Simulation summary

Q: What does RS-DDH give for substitutional zinc on the aluminum site (Zn(Al)) in double perovskite Sr2AlTaO6 (1 in every 4 substituted)?
A: The maximum spin magnetic moment on a single atom is 0.156 Bohr magnetons.

Task: estimate the DFT-r2SCAN result for SrCuO6I (11-20) (P312, No. 149) (7.7-Å-thick slab).
Answer: maximum spin magnetic moment on a single atom 0.654 Bohr magnetons

Task: estimate the DFT-r2SCAN result for a (001) film of Ni2PtF8 (thickness ≈ 8 Å, indices referred to the ordered cell, Br substituted for the outermost F).
Answer: maximum spin magnetic moment on a single atom 1.736 Bohr magnetons

Task: estimate the DFT-r2SCAN result for Rb2LiCrBr6 (P-3m1).
Answer: maximum spin magnetic moment on a single atom 2.960 Bohr magnetons

Task: estimate the DFT-HSE06 result for KH2NiPO5 (100) (Pmn21, No. 31) (5.5-Å-thick slab).
Answer: maximum spin magnetic moment on a single atom 1.706 Bohr magnetons

Q: What does GAM give for Ca2FeSbO6 (P21/c) (remark: not the ground state)?
A: The maximum spin magnetic moment on a single atom is 4.027 Bohr magnetons.

Q: What does MGGAC give for Mn2GeSe4 (101) (I-42m, No. 121) (10.1-Å-thick slab) (remark: not the ground state)?
A: The maximum spin magnetic moment on a single atom is 4.507 Bohr magnetons.

Q: What does TASK give for Ni2SiO4 (Fd-3m, No. 227)?
A: The maximum spin magnetic moment on a single atom is 1.679 Bohr magnetons.
As measured, Ni2SiO4 (Pnma) has an ordered moment of 2.03 μB (for Ni, 2 K, neutron powder diffraction).

Q: What does mBEEF give for Fe2P2O7 (C2/m, No. 12)?
A: The maximum spin magnetic moment on a single atom is 3.704 Bohr magnetons.

Q: What does DFT-PBEsol give for MnCu4In (10-10) (P63mc, No. 186) (12.7-Å-thick slab) (remark: doubtful: the result may have an error that comes from the set-up or the analysis)?
A: The maximum spin magnetic moment on a single atom is 3.967 Bohr magnetons.

Q: What does DFT-r2SCAN give for GdLa2O3 (10-10) (P-3m1, No. 164) (6.1-Å-thick slab) (remark: doubtful: the result may have an error that comes from the set-up or the analysis)?
A: The maximum spin magnetic moment on a single atom is 6.934 Bohr magnetons.

Q: What does DFT-r2SCAN give for Mg4VO5 (001) (I4/m, No. 87) (6.4-Å-thick slab) (remark: not the ground state)?
A: The maximum spin magnetic moment on a single atom is 2.393 Bohr magnetons.

Task: estimate the DFT-PBEsol result for Cs2IrOCl5 (001) (Cmcm, No. 63) (12.9-Å-thick slab).
Answer: maximum spin magnetic moment on a single atom 0.786 Bohr magnetons

Task: estimate the HSE12 result for Mg3MnO4 (I4/mmm) (remark: not the ground state).
Answer: maximum spin magnetic moment on a single atom 4.404 Bohr magnetons

Q: What does HSE12 give for Ag2Cr2SiS6 (010) (C2/m, No. 12) (10.2-Å-thick slab) (remark: not the ground state)?
A: The maximum spin magnetic moment on a single atom is 2.989 Bohr magnetons.

Q: What does MGGAC give for TaCo2 (Fd-3m, No. 227)?
A: The maximum spin magnetic moment on a single atom is 1.461 Bohr magnetons.